With SevenNet-0+D3(BJ) (machine-learned potential), we obtain for Li3SrAlTe4 (P-43m) (remark: without LO-TO splitting) a top zone-centre optical mode of 369 cm^-1.
Calculations on hcp Ir (P63/mmc) with DFT-PBE yield a cell volume per atom of 14.6 Å3/atom. Measurements on Ir (Fm-3m) find a volume of 14.15 Å³/atom (diffraction).
Calculations on Ca8CdMgSe10 (P3m1) with DFT-PBE yield a calculated VBM–CBM gap of 1.25 eV.
Calculations on AgH4SbO4 (P2/m) with MACE-MPA-0+D3(BJ) (machine-learned potential) yield an E_f of -0.98 eV atom⁻¹.
With DFT-PBE, we obtain for AlGaP2 (P3m1) (remark: doubtful) an elastic constant C11 of 149.6 GPa, an elastic constant C12 of 51.07 GPa, a Poisson's ratio ν_H in the Hill approximation of 0.249 and a polycrystalline longitudinal elastic wave velocity v_l of 6.737 km/s.
With r2SCAN+rVV10, we obtain for NiPS3 (C2/m) a calculated VBM–CBM gap of 1.45 eV. When NiPS3 (C2/m) is measured, the band gap is 1.8 eV (monoclinic layered, single crystal, spectroscopic ellipsometry).
With SevenNet-l3i5 (machine-learned potential), we obtain for delafossite CuInO2 (R-3m) (+1.6% biaxial strain in the (11-20) plane, other dimensions held) a strain energy E_s of 7.127 meV atom⁻¹ and an average in-plane stress (tensile positive) of 4.825 GPa.
Calculations on HfMg2SiO6 (R3) with DFT-r2SCAN (remark: doubtful: it includes the strain energy of another functional's geometry) yield an E_f of -3.21 eV atom⁻¹.
With PBE+D4, we obtain for CuSr2O2Br2 (I4/mmm) a cell volume per atom of 19.7 Å3/atom. As measured, it has a volume of 19.50 Å³/atom (diffraction).
Calculations on Bi2Mg2Cd (P-3m1) with WC (remark: doubtful: it includes the strain energy of another functional's geometry) yield an E_f of -0.08 eV atom⁻¹.
With DFT-PBE, we obtain for Tl2Cd2Cl3I3 (P-4m2) (remark: doubtful) a cell volume per atom of 38.4 Å3/atom.
Calculations on Al4Se3S (Cm) with r2SCAN+D3(BJ) yield a cell volume per atom of 24.1 Å3/atom.
With DFT-PBEsol, we obtain for Pb4ZrGe5 (I-4) a calculated VBM–CBM gap of 0.22 eV.
With MACE-MPA-0+D3(BJ) (machine-learned potential), we obtain for AlYN2 (P-4m2) (remark: without LO-TO splitting) a top zone-centre optical mode of 585 cm^-1.
With RPBE, we obtain for NiCo2Mn (Pmm2) a net spin moment of 1.62 μ_B/atom.
Calculations on SnC (R3m) (+1.5% biaxial (0001) strain at constant perpendicular cell length) with PET-MAD-S 1.6+D3(BJ) (machine-learned potential) yield a strain energy E_s of 7.677 meV atom⁻¹ and an average in-plane stress (tensile positive) of 4.978 GPa.
Calculations on Fe2LuC (P6222) with DFT-PBE yield an E_f of -0.14 eV atom⁻¹.
Calculations on PbBr2 (Cmce) with PBE0@PBE yield a calculated VBM–CBM gap of 4.05 eV. As measured, PbBr2 (Pnma) has a band gap of 4.1 eV (8 K, two-photon excitation spectroscopy).
Calculations on AuSb2 (Fm-3m) with DFT-PBE yield an elastic constant C11 of 81.28 GPa, an elastic constant C12 of 67.70 GPa and an elastic constant C44 of -8.01 GPa.
With DFT-PBE, we obtain for Zr2LaNaO6 (Imm2) (remark: doubtful: it includes the strain energy of another functional's geometry) an E_f of -3.19 eV atom⁻¹.
Calculations on AlFe6Zr4Sb (P-3m1) (ferromagnetically ordered) with DFT-PBEsol yield an E_f of -0.43 eV atom⁻¹.
With DFT-r2SCAN, we obtain for Hf2SnBaO6 (Pmm2) (+1.6% (001) biaxial strain) an average in-plane stress (tensile positive) of 4.690 GPa.
With WC, we obtain for Pb4HgPd (I422) (uniaxial strain ε = -2% along [001]) a density of states within about 0.2 eV of the Fermi energy of 0.406 states/eV per atom.
Calculations on HgCdSeTe (Pmm2) (-3% (001) biaxial strain) with PET-OMat-S (machine-learned potential) yield a cell volume per atom of 32.7 Å3/atom.
Calculations on Na6CTe (P-6m2) with optB88-vdW yield a calculated VBM–CBM gap of 0.00 eV.
Calculations on Hf8N5 (P-4m2) (uniaxial strain ε = +2.4% along [001]) with PET-OMat-S (machine-learned potential) yield a cell volume per atom of 14.5 Å3/atom.
Calculations on L12 Cu3Au (Pm-3m) with DFT-PBEsol yield a bulk modulus K of 170 GPa. Measurements on it find a bulk modulus of 152 GPa.
Calculations on AlCuAgPt (Pmmm) with DFT-r2SCAN yield a first-shell Pt bond distance (max.) of 2.850 angstrom.
Calculations on ZnBa2SO6 (Fm-3m) with DFT (LDA) yield a cell volume per atom of 11.5 Å3/atom.
With DFT-PBEsol, we obtain for Hf2LaNaO6 (I-42m) a crystallographic density D_x of 7.814 g/cm³, a mean nearest-neighbour distance of 2.155 angstrom, an a-axis lattice constant of 5.633 angstrom, a unit cell dimension c of 8.236 angstrom and a mean La-site bond distance (CN = 4) of 2.431 angstrom.
Calculations on CuO2 (Cmcm) (at 10 GPa) with DFT (LDA) yield a cell volume per atom of 8.2 Å3/atom. Experimentally, CuO2 (Fmmm) at ambient pressure has a volume of 18.93 Å³/atom (diffraction).
With PBE+D3(BJ), we obtain for SnCdO2 (P4mm) (at 3 GPa) (remark: doubtful: the gap is so narrow that the bands may be inverted) a harmonic mean of the directional hole effective masses of 0.641 m₀.